Computed values

SevenNet-0 (machine-learned potential) run on Br1 C2 Cs1 N2 Ni1 (I4/mmm) finished: V/N = 22.3 Å³/atom
r2SCAN meta-GGA run on ordered AlP0.6As0.4 (C2) finished: V/N = 21.4 Å³/atom
N12 run on CoPtSn8 (C222) finished: V/N = 22.3 Å³/atom
HISS run on Ga1 Sb2 Zr6 (P-62m) finished: V/N = 21.7 Å³/atom
DFT (PBEsol) run on Pt4AgCu5 (P4/mmm) finished: V/N = 13.4 Å³/atom
DFT (PBEsol) run on Au1 Bi4 Pd2 (R-3m) finished: V/N = 24.4 Å³/atom
HSE06 hybrid DFT run on In2Ge2O7 (Fd-3m) finished: V/N = 10.4 Å³/atom [experiment: In2Ge2O7 (C2/m): volume = 12.54 Å³/atom (diffraction)]
PET-OMAD-S+D3(BJ) (machine-learned potential) run on Ga1 Mg2 N4 Sb1 (Pmc2_1) finished: V/N = 12.7 Å³/atom
MACE-MPA-0 (machine-learned potential) run on Se4 Si1 Y5 (I4/m) finished: V/N = 24.3 Å³/atom
r2SCAN meta-GGA run on Al3 Fe1 Mn1 Pt1 (I4/mmm) (remark: doubtful) finished: V/N = 13.6 Å³/atom
HSE06 hybrid DFT run on ordered Ge0.4Si0.6 (C2/c) finished: V/N = 21.0 Å³/atom
r2SCAN meta-GGA run on V4W3Mn (P4/mmm) finished: V/N = 13.8 Å³/atom
r2SCAN+D3(BJ) run on MgTe (magnesium telluride) (R-3m) finished: V/N = 32.9 Å³/atom [experiment: MgTe (P63mc): volume = 33.00 Å³/atom (diffraction)]
TM run on BaSrNiSbO6 (F-43m) finished: V/N = 12.5 Å³/atom
SevenNet-l3i5 (machine-learned potential) run on ordered Ta0.5Nb0.5CoP (Pmn2_1) finished: V/N = 12.8 Å³/atom
r2SCAN meta-GGA run on Bi1 O16 Sb3 V4 (P2) finished: V/N = 13.2 Å³/atom
DFT-LDA run on FeSi (Pm-3m) finished: V/N = 9.9 Å³/atom
DFT (PBEsol) run on Ag1 O1 Y1 (P4/nmm) finished: V/N = 17.8 Å³/atom
r2SCAN meta-GGA run on F6 Hg1 Na1 Rb2 (I4/m) finished: V/N = 16.9 Å³/atom
SevenNet-0 (machine-learned potential) run on As2 Co1 Cr1 (Pmn2_1) finished: V/N = 14.5 Å³/atom
r2SCAN+rVV10 run on Fe1 P4 Ru1 (P2/m) finished: V/N = 13.5 Å³/atom
r2SCAN meta-GGA run on Au6 Cr1 Pd5 (Immm) (remark: not the ground state) finished: V/N = 16.2 Å³/atom
DFT-LDA run on CsSbF4 (cesium tetrafluoroantimonate(III)) (C2) (remark: doubtful: it relaxed to a cell whose proportions differ from the given one's by over 8%) finished: V/N = 19.8 Å³/atom [experiment: CsSbF4 (Pbam): volume = 20.03 Å³/atom (diffraction)]
PET-MAD-S 1.6 (machine-learned potential) run on Hg2Zn3STe4 (Cm) finished: V/N = 29.3 Å³/atom
PET-OMAD-S (machine-learned potential) run on H1 Lu1 Te1 (P-6m2) finished: V/N = 17.9 Å³/atom
r2SCAN+D3(BJ) run on OsHCl6 (C2/m) finished: V/N = 22.9 Å³/atom
r2SCAN meta-GGA run on Al4 Pt2 Rh1 Ru1 (P4mm) finished: V/N = 13.8 Å³/atom
r2SCAN meta-GGA run on Bi1 Cs1 Rb1 Tl1 (Imm2) finished: V/N = 45.4 Å³/atom
r2SCAN meta-GGA run on Au1 Pd2 Zr2 (Cmcm) finished: V/N = 18.3 Å³/atom
DFT (PBEsol) run on ordered In0.75Al0.25P (R-3m) finished: V/N = 19.2 Å³/atom
OFR2 run on Nb1 O11 Pb1 Ta1 V2 (R3m) finished: V/N = 15.1 Å³/atom
PET-MAD-S 1.6 (machine-learned potential) run on Po (R-3m) finished: V/N = 36.8 Å³/atom [experiment: volume = 36.61 Å³/atom (diffraction)]